Simulation summary

formula  symmetry  observed  theory  mean atomic volume [Å³ per atom]
chalcopyrite copper indium telluride  -  volume = 29.33 Å³/atom (diffraction)  PBEsol  29.6
Ni3In2Te2  C2/m  -  PBEsol  18.8